We ran GGA-PBEsol on δ′-niobium(III) nitride [P63/mmc] (+1.6% equibiaxial strain in (0001)) and found that its lattice parameter a is 3.005 Å, its cell length c is 5.456 Å, its crystallographic density Dx is 8.322 g cm⁻³, its average nearest-neighbor distance is 2.207 Å, its distance from nitrogen to the closest atom in its first coordination shell is 2.207 Å and its largest N–ligand distance in the first coordination shell is 2.207 Å. In experiments on unstrained NbN (phase not stated), the density is 8470 kg/m³. In experiments on unstrained NbN (δ', anti-NiAs type, P63/mmc), a = 2.968, c = 5.535 Å (nominal formula, NbNx).
We ran GGA-PBE on rhombohedral Ti4WC5 [R-3m] (ε_biax = +1.6% in the (0001) plane, all other strains zero) and found that its average nearest-neighbor distance is 2.186 Å, its distance from tungsten to the closest atom in its first coordination shell is 2.191 Å and its largest W–ligand distance in the first coordination shell is 2.191 Å.
When wurtzite cadmium(II) selenide [P63mc] (+1% uniaxial deformation along [0001]) is calculated with GGA-PBE, the cell volume per atom is 30.0 Å3/atom. Measurements on unstrained CdSe (P63mc) find a volume of 28.05 Å³/atom (diffraction).
When rhombohedral Cd2AsCl [R-3m] is calculated with PET-OMat-S (machine-learned potential) (remark: without LO-TO splitting), the highest-frequency Γ mode without LO–TO splitting is 148 cm-1.
We ran GGA-PBEsol on tetragonal YbZrS2F2 [P4mm] and found that its cell volume per atom is 14.3 Å3/atom.
We ran r²SCAN on monoclinic MnFe4Ni11 [Cm] and found that its density of states N(E) averaged over approximately EF ± 0.4 eV is 0.719 states/eV per atom, its spin polarization around the Fermi energy is -59.45 % and its maximum atom-resolved spin moment is 3.490 μB.
When B1 titanium(IV) carbide is calculated with GGA-PBEsol, the cell volume per atom is 9.9 Å3/atom. In the lab, TiC (Fm-3m) shows a volume of 10.13 Å³/atom (diffraction).
We ran HSE06@PBE on rhombohedral thallium bismuth disulfide [R-3m] and found that its theoretical energy band gap is 0.91 eV. As measured, it has a band gap of 0.4 eV.
When hexagonal Mo3CrN4 [P-6m2] (+1.6% equibiaxial strain in (0001)) is calculated with GGA-PBEsol, the cell volume per atom is 9.5 Å3/atom.
We ran GGA-PBEsol on monoclinic YScTa2O8 [Cm] and found that its theoretical lowest direct bandgap is 3.892 eV.
We ran PET-OMat-S (machine-learned potential) on trigonal RuNiCu [P3m1] and found that its G_VRH is 91.91 GPa, its polycrystalline Young's modulus (Hill) is 238.7 GPa, its c11 is 360.6 GPa, its c12 is 137.9 GPa, its c13 is 112.4 GPa and its c33 is 335.8 GPa.
When tetragonal CdLaScO4 [I4mm] is calculated with r²SCAN, the E_form is -2.48 eV per atom.
We ran MACE-MPA-0+D3(BJ) (machine-learned potential) on L12 Pd3Sn [Pm-3m] (uniaxial strain ∥ [111]: +1%, transverse dimensions constant) (remark: without LO-TO splitting) and found that its highest-frequency Γ mode without LO–TO splitting is 207 cm-1.
When rhombohedral CdBe4S3Se2 [R3m] is calculated with GGA-PBEsol (remark: without LO-TO splitting), the highest-frequency Γ mode without LO–TO splitting is 636 cm-1.
We ran PBEsol+U on cubic Pb2SnTiO6 [Fm-3m] and found that its cell volume per atom is 12.8 Å3/atom.
We ran GGA-PBE on tetragonal ordered LiTa0.5Nb0.5O3 [P4/mmm] and found that its E_form is -2.52 eV per atom.